compound	space group	system	theory	remark	result	measured
trigonal ordered GaSe0.875S0.125	P3m1, no. 156	-2.4% (0001) biaxial strain	PBE+D3(BJ)	-	hole conductivity effective mass (directional harmonic mean) 0.297 mₑ; average in-plane normal stress (+ tensile, − compressive) -3.010 GPa	-
ZnGeN2	R3m	-	HSE06	-	theoretical band-gap energy 0.3 eV	ZnGeN2 (orthorhombic, Pna21): band gap = 3.3 eV
tetragonal niobium arsenide (NbAs)	I41md, no. 109	-	PBE	-	lattice parameter a 3.472 Å; lattice parameter c 11.75 Å; density ρ 7.866 g/cc; mean nearest-neighbour distance 2.631 Å; minimum nearest-neighbour distance for Nb 2.631 Å	a = 3.453, c = 11.672 Å, density = 7.93 g/cm³ (tetragonal)
trigonal gallium aluminum phosphide (Ga5AlP6)	P3m1, no. 156	-	AM05	-	volume per atom 21 Å^3/atom	-
rhombohedral Pd-In-Sn compound Pd3In3Sn2	R3m, no. 160	pressurized to 2 GPa	PBE	-	DOS near EF (about ±0.2 eV) 0.395 states/eV per atom	-
monoclinic Ga6N5P	Cm, no. 8	+1.5% (001) biaxial strain	MACE-MPA-0 (machine-learned potential)	-	energy difference ΔE with respect to the unstrained lattice 3.789 meV per atom; average in-plane normal stress (+ tensile, − compressive) 3.041 GPa	-
rhombohedral cadmium scandium indium oxide (CdScInO4)	R3m, no. 160	+3% [0001] uniaxial strain, lateral dimensions fixed	RPBE	-	theoretical direct gap Eg,dir 1.224 eV	-
HfO2	P42/nmc	-	LDA	-	frequency of the lowest Γ-point optical mode (negative values denote imaginary frequencies) 103.0 1/cm; mean electronic dielectric constant ε∞ 5.219; directionally averaged long-wavelength refractive index 2.284; linear birefringence (e-ray index minus o-ray index) -0.104	HfO2 (phase not stated): electronic permittivity = 4 (from refractive index squared), refractive index = 1.95 (infrared)
orthorhombic B4N3P	Pmm2, no. 25	-	PBE+D3(BJ)	without LO-TO splitting	highest Γ-point phonon frequency 1535 1/cm	-
monoclinic AlGa5P5As	Cm, no. 8	pressurized to 1 GPa	MACE-MPA-0 (machine-learned potential)	-	volume per atom 21 Å^3/atom	-
triclinic Cr5Ag2Ge4O14	P1, no. 1	-	PBE+U	-	magnetic moment 0.2 μB/atom	-
hexagonal-diamond Ge	P63/mmc	-	PBEsol	without LO-TO splitting	highest Γ-point phonon frequency 291 1/cm	highest zone-centre phonon = 299 cm⁻¹ (4-layer polytype, powder, Raman)
alpha-Si3N4	-	+1.5% (11-20) biaxial strain	PBEsol	-	hole conductivity effective mass (directional harmonic mean) 1.441 mₑ; energy difference ΔE with respect to the unstrained lattice 6.588 meV per atom; average in-plane normal stress (+ tensile, − compressive) 6.675 GPa	-
GeBi3SbTe7	P3m1	-	optB88-vdW	-	hole conductivity effective mass (directional harmonic mean) 0.068 mₑ	-
B2 RuAl	Pm-3m	+2.4% biaxial strain in the (001) plane	r²SCAN	-	frequency of the lowest Γ-point optical mode (negative values denote imaginary frequencies) 302.7 1/cm	-
orthorhombic sodium palladium selenide (Na2Pd3Se4)	Fddd, no. 70	-	AM05	doubtful: it includes the strain energy of another functional's geometry	formation energy -0.6 eV/atom	-
NaLiNb2O6	R3	+0.75% shear strain between [0001] and [11-20]	PBEsol	-	effective mass of electrons 1.23 mₑ	-
ZrTi2MoN4	R3m	at 4.5 GPa	PBE	-	volumetric change -1.559 %	-
Pb5S2Se2Te	R-3m	-	PET-OMat-S (machine-learned potential)	-	Hill shear modulus 23.47 GPa; isotropic Young's modulus in the Voigt–Reuss–Hill (VRH) scheme 60.07 GPa; single-crystal elastic constant C11 75.04 GPa; single-crystal elastic constant C12 26.36 GPa; single-crystal elastic constant C13 35.73 GPa; single-crystal elastic constant C33 63.79 GPa	-
orthorhombic ordered Ba0.5Sr0.5Zr0.5Ti0.5O3	Pmmm, no. 47	-0.8% strain applied along the [010] axis	PBE	-	volume per atom 14 Å^3/atom	-
PdPtNi2	R-3m	-	PBE	-	magnetic moment 0.5 μB/atom	-
orthorhombic Ag-Pd-Sn compound Ag5PdSn2	Pmm2, no. 25	-	LDA	-	DOS near EF (about ±0.2 eV) 0.275 states/eV per atom	-
tetragonal ordered Hf0.5Zr0.5Si0.5Ge0.5O4	I-4m2, no. 119	-	PBE	-	effective mass of electrons 1.60 mₑ	-
cubic ordered Mg0.5Zn0.5Al2O4	F-43m, no. 216	-	rigid-ion Morse (force field)	without LO-TO splitting	highest Γ-point phonon frequency 951 1/cm	-